First-principles data

[rigid-ion Morse (force field)] Ca5ZnO6 (space group P-6m2), -1.5% biaxial strain in the (0001) plane: mean atomic volume = 15.6 Å^3/atom
[PBE+U] LiAg2FeF6 (space group P21/c): lattice parameter a = 5.619 Å, b = 5.652 Å, cell length c = 9.731 Å, conventional unit-cell parameter β = 125.2 °
[DFT-r2SCAN] hafnium tungsten oxide (HfWO₅) (space group I4mm, No. 107): lattice parameter a = 5.288 Å, cell length c = 9.597 Å, density = 5.473 g/cm³, nearest-neighbor distance averaged over all atoms = 1.867 Å
[DFT (LDA)] Ca2Pb3SnSb2 (space group P-4m2): DOS within ~0.2 eV of EF = 0.556 states/eV per atom
[BLYP+U] Li2CoMn3O8 (space group R3m), -0.5% biaxial strain in the (0001) plane: total magnetic moment per atom = 0.43 μB per atom
[PET-OMat-S (machine-learned potential)] Pb₂SiGe₃ (space group P3m1, No. 156) (remark: without LO-TO splitting): top zone-centre optical mode = 334 cm^-1
[DFT-PBE] GeSnN₂ (space group R3̄m, No. 166), at 7.5 GPa: mean atomic volume = 12.6 Å^3/atom
[DFT-r2SCAN] Ru-Ir compound Ru₃Ir (space group Pmm2, No. 25), +0.75% biaxial strain in the (010) plane: mean atomic volume = 13.9 Å^3/atom
[rev-vdW-DF2] InCrBr3 (space group P21/c), -1.5% biaxial strain in the (001) plane, other dimensions held: nearest-neighbor distance averaged over all atoms = 2.656 Å, minimum first-shell distance around Cr = 2.499 Å, maximum first-shell Cr–neighbour separation r_max = 2.563 Å
[DFT-PBE] gallium aluminum sulfide (GaAlS₃) (space group Cm, No. 8): mean atomic volume = 19.9 Å^3/atom
[DFT-r2SCAN] hafnium zirconium oxide (HfZrO₄) (space group P4̄m2, No. 115), +3% biaxial strain in the (100) plane: E_strain = 15.76 meV per atom, average of the two in-plane principal stresses (tension taken as positive) = 6.806 GPa
[DFT-PBEsol] Cu₄CdMgSi₂Se₈ (space group Pm, No. 6), -1% biaxial strain in the (001) plane: conduction-band effective mass = 0.10 m_0
[DFT-PBEsol] cobalt platinum palladium silicide (CoPtPd₂Si₄) (space group Pm, No. 6), +1% uniaxial strain along [010]: maximum first-shell Si–neighbour separation r_max = 2.647 Å, ⟨ε⊥⟩ = -0.407 %
[PBEsol+SOC] hcp Sc (space group P63/mmc): mean atomic volume = 23.6 Å^3/atom [experiment: volume = 25.00 Å³/atom (diffraction)]
[DFT-PBEsol] AlGaB₂N₄ (space group Amm2, No. 38), -1% uniaxial strain along [100]: lowest ω_opt(Γ) (< 0 if imaginary) = 196.1 cm^-1, mean high-frequency relative permittivity = 5.159, n_avg (long-wavelength limit, mean over directions) = 2.271
[HSE06@PBE] Al₃InPAs₃ (space group Cm, No. 8): theoretical lowest direct band-gap energy E_dir = 2.174 eV
[HSE06@PBE] gallium sulfide (GaS) (space group R3̄m, No. 166), -3% uniaxial strain along [1-100]: theoretical lowest direct band-gap energy E_dir = 2.503 eV [experiment: GaS (3-layer polytype, R-3m): band gap = 2.55 eV (film, room-temperature photoluminescence)]
[PET-MAD-S 1.6 (machine-learned potential)] Ni-Al compound NiAl₂ (space group P3̄m1, No. 164): lowest ω_opt(Γ) (< 0 if imaginary) = 189.1 cm^-1
[DFT-r2SCAN] orthorhombic CrYO₃, -1% biaxial strain in the (100) plane (remark: not the ground state): maximum first-shell Y–neighbour separation r_max = 2.620 Å, perpendicular strain ε⊥ along the (100) normal = 0.885 %
[revPBE] cubic perovskite GeTiO₃: mean atomic volume = 11.9 Å^3/atom
[HSEsol] infinite-layer CoCaO₂ (space group P4/mmm, No. 123): theoretical band gap = 0.00 eV
[PW91] zirconium titanium nitride (ZrTi₃N₄) (space group I4/mmm, No. 139): theoretical band gap = 0.00 eV
[HSE03] BN (space group F-43m): theoretical lowest direct band-gap energy E_dir = 10.32 eV [experiment: BN (hexagonal (h-BN), P63/mmc): smallest direct gap = 6.4 eV (film, 300 K, photocurrent spectroscopy)]
[DFT (LDA)] orthorhombic MgSiN2 (space group Pna21): mean atomic volume = 10.4 Å^3/atom
[DFT-PBEsol] magnesium zinc oxide (MgZn₃O₄) (space group Pm, No. 6), +1.5% biaxial strain in the (010) plane, other dimensions held: conduction-band effective mass = 0.18 m_0
[SevenNet-0 (machine-learned potential)] AlBP₂ (space group P4̄m2, No. 115): mean atomic volume = 15.8 Å^3/atom
[DFT-PBEsol] Ta-W compound TaW₃ (space group Pm3̄n, No. 223), +2% biaxial strain in the (110) plane, other dimensions held: nearest-neighbor distance averaged over all atoms = 2.645 Å, minimum first-shell distance around W = 2.568 Å, maximum first-shell W–neighbour separation r_max = 3.176 Å
[MACE-MPA-0 (machine-learned potential)] Ta-Nb-Co compound TaNbCo₄ (space group P3̄m1, No. 164), -1% biaxial strain in the (0001) plane: E_strain = 2.637 meV per atom, average of the two in-plane principal stresses (tension taken as positive) = -3.363 GPa
[rSCAN] C, sheet, +1.5% biaxial strain in its plane (remark: doubtful): electron work function = 4.46 eV
[LAK] PbGeCl₂I₂ (space group R3̄m, No. 166) (remark: doubtful: it includes the strain energy of another functional's geometry): formation energy from the elements = -0.85 eV/atom
[r²SCAN+rVV10] chromium bromide (CrBr₃), sheet, +0.5% biaxial strain in its plane: ionization energy = 7.04 eV
[DFT-PBEsol] molybdenum telluride (MoTe₂), sheet, +4% biaxial strain in its plane: CBM depth below vacuum = 4.21 eV